{"compound": "rutile IrO2", "observed": "volume 10.68 Å³/atom (diffraction)", "method": "GGA-PBEsol", "cell volume per atom [Å^3/atom]": 10.5}
{"compound": "Y3GeTe2", "space_group": "P-3m1", "system": "neutral H interstitial (H_i), supercell size: 24 atoms, reference: pure elements", "method": "LDA", "remark": "doubtful: it includes the strain energy of another functional's geometry", "E_form [eV]": -0.27}
{"compound": "Zr6MoRh(100)", "space_group": "I4/mmm", "system": "7.0 Å thin film", "method": "r2SCAN+D3(BJ)-ATM", "workfunction [eV]": 3.97}
{"compound": "CsMgI3", "space_group": "P63/mmc", "system": "substitutional Te on the I site (Te_I), substituted fraction x = 1/18", "method": "GGA-PBEsol", "total spin moment ms of the cell [μB]": 0.999, "largest atomic spin magnetic moment [μB]": 0.381}
{"compound": "ZrIr7", "space_group": "Fm-3m", "system": "neutral H interstitial (H_i), 32-atom host supercell, Ir-rich regime", "method": "HSE", "remark": "doubtful: it includes the strain energy of another functional's geometry", "E_form [eV]": 0.60}
{"compound": "Co3Al(11-20)", "space_group": "P-6m2", "system": "7.7 Å thin film", "method": "r²SCAN", "density of states N(E) averaged over approximately EF ± 0.2 eV [states/eV per atom]": 0.756, "electron spin polarization in an energy window around EF [%]": -40.64, "largest atomic spin magnetic moment [μB]": 2.059}
{"compound": "In2Sn", "space_group": "C2/m", "method": "GGA-PBEsol", "cell volume per atom [Å^3/atom]": 25.9}
{"compound": "GaBiTe2", "space_group": "R-3m", "system": "(10-10) surface, 5.1 Å film", "method": "TASK", "electron affinity χ [eV]": 4.00}
{"compound": "Na2UO3", "space_group": "C2/m", "system": "(010) surface, 10.2 Å film", "method": "HSE", "remark": "doubtful: it includes the strain energy of another functional's geometry", "surface energy [J/m²]": 0.84}
{"compound": "Sr3SiO5", "space_group": "P4/ncc", "system": "substitutional Rb on the Sr site (Rb_Sr) (6-fold site), substituted fraction x = 1/12", "method": "r²SCAN", "substitutional energy [eV]": 4.65}
{"compound": "RbKAuP", "space_group": "Ama2", "system": "neutral Rb-on-Au antisite defect (Rb_Au), supercell size: 32 atoms, reference: pure elements", "method": "HSE", "remark": "doubtful: it includes the strain energy of another functional's geometry", "E_form [eV]": 2.42}
{"compound": "Nb2MoVS8", "space_group": "P-6m2", "system": "substitutional P on the S site (P_S) (site 2 of 4), substituted fraction x = 1/24", "method": "r2SCAN+D3(BJ)", "density of states N(E) averaged over approximately EF ± 0.4 eV [states/eV per atom]": 0.349, "electron spin polarization in an energy window around EF [%]": -30.86, "largest atomic spin magnetic moment [μB]": 1.015}
{"compound": "SnGeSi6", "space_group": "P3m1", "system": "neutral O interstitial (O_i), 32-atom simulation cell", "method": "GGA-PBEsol", "density of states N(E) averaged over approximately EF ± 0.4 eV [states/eV per atom]": 0.088}
{"compound": "full-Heusler HfNi2Sn", "space_group": "Fm-3m", "system": "(110) surface, 4.4 Å film", "method": "GGA-PBEsol", "density of states N(E) averaged over approximately EF ± 0.2 eV [states/eV per atom]": 0.821}
{"compound": "rhombohedral LaGaO3", "space_group": "R-3c", "observed": "LaGaO3 (orthorhombic perovskite, Pnma): band gap 4.4 eV", "method": "DD-RSH-CAM", "calculated largest spacing between adjacent energy levels near the Fermi level [eV]": 6.802, "calculated highest occupied to lowest unoccupied eigenvalue gap [eV]": 6.802}
{"compound": "SrHfO3", "space_group": "Cmcm", "method": "r²SCAN", "cell parameter a [Å]": 8.130, "unit cell dimension b [Å]": 8.224, "c [Å]": 8.184}
{"compound": "Ca4MgAg5", "space_group": "P4/mmm", "system": "substitutional Sn on the Mg site (Sn_Mg), substituted fraction x = 1/4", "method": "r²SCAN", "density of states N(E) averaged over approximately EF ± 0.4 eV [states/eV per atom]": 0.518}
{"compound": "Ir4Ni", "space_group": "C2/m", "method": "GGA-PBEsol", "cell parameter a [Å]": 4.655, "unit cell dimension b [Å]": 2.688, "c [Å]": 10.85, "crystallographic density Dx [g/cc]": 20.47, "average nearest-neighbor distance [Å]": 2.614, "average bond length from Ir to its 12 closest atoms [Å]": 2.679}
{"compound": "ScZr2PdCu2Al3", "space_group": "Amm2", "system": "substitutional Au on the Pd site (Au_Pd), substituted fraction x = 1/4", "method": "r²SCAN", "substitutional energy [eV]": 0.49}
{"compound": "CaScSb", "space_group": "I4/mmm", "method": "r²SCAN", "cell parameter a [Å]": 4.535, "c [Å]": 16.17, "crystallographic density Dx [g/cc]": 4.131, "average nearest-neighbor distance [Å]": 3.128, "minimum distance between any two atoms [Å]": 3.071}
{"compound": "MnAg3Se4(100)", "space_group": "I-42m", "system": "11.7 Å thin film", "method": "r²SCAN", "surface energy [J/m²]": 0.25}
{"compound": "CsRbLa2O4", "space_group": "P-6m2", "method": "GGA-PBEsol", "lowest optical-branch frequency at the BZ center (negative for an imaginary mode) [cm⁻¹]": 34.77}
{"compound": "CaLa2ZrO6(10-10)", "space_group": "R-3", "system": "6.9 Å thin film", "method": "r²SCAN", "surface energy [J/m²]": 1.11}
{"compound": "Rb3MgH5", "space_group": "I4/mcm", "system": "K substituting for Rb (8-fold site), 1 in 12", "method": "GGA-PBEsol", "substitutional energy [eV]": -0.01}
{"compound": "Ba8Pt2Pd3", "space_group": "C2/m", "system": "neutral Pd-on-Pt antisite defect (Pd_Pt), 26-atom simulation cell", "method": "GGA-PBEsol", "density of states N(E) averaged over approximately EF ± 0.4 eV [states/eV per atom]": 0.523}
{"compound": "Zr3GeO8", "space_group": "Fmm2", "system": "Br substituting for O (4-fold site), 1 in 16", "method": "MACE-MPA-0 (machine-learned potential)", "substitutional energy [eV]": 4.42}
{"compound": "Sn3Ge3SeS3Te2", "space_group": "Cm", "method": "r²SCAN", "remark": "doubtful: it includes the strain energy of another functional's geometry", "Sn3Ge3Se4Te2–Sn3Ge3S4Te2 mixing energy (Cm endmembers as reference) [meV atom⁻¹]": 5.481}
{"compound": "CeTeCl", "space_group": "P4/nmm", "method": "GGA-PBEsol", "formation energy per atom [eV atom⁻¹]": -1.76}
{"compound": "YPTe", "space_group": "P21/m", "method": "GGA-PBEsol", "cell parameter a [Å]": 4.030, "unit cell dimension b [Å]": 3.888, "c [Å]": 8.839, "crystallographic density Dx [g/cc]": 5.942, "average nearest-neighbor distance [Å]": 2.741, "average bond length from Te to its 5 closest atoms [Å]": 3.094}
{"compound": "TaNbGe", "space_group": "Pnma", "system": "(001) surface, 16.9 Å film", "method": "r²SCAN", "average nearest-neighbor distance [Å]": 2.625, "film thickness t from the outermost nuclear positions [Å]": 15.29, "minimum distance between any two atoms [Å]": 2.587}
{"compound": "Ni6SnTeSe", "space_group": "I4mm", "method": "LDA", "remark": "doubtful: it includes the strain energy of another functional's geometry", "formation energy per atom [eV atom⁻¹]": -0.15}
{"compound": "RbCuTe3(001)", "space_group": "C2/c", "system": "3.8 Å thin film", "method": "r²SCAN", "electron affinity χ [eV]": 4.00}